compound; space group; system; method; calculated bandgap [eV]; experiment
hexagonal CdZnSSe; P6₃mc; +2% (101̄0) biaxial strain, out-of-plane dimension fixed; hybrid DFT (HSE06); 2.0; Cd0.5Zn0.5S0.5Se0.5 (wurtzite, P63mc): band gap 2.43 eV (film, 300 K, optical transmission)
hexagonal tungsten disulfide; P6̄m2; at a pressure of 2 GPa; LAK; 1.2; WS2 (P-6m2): optical gap 1.97 eV (film, 1 layer, optical absorption edge)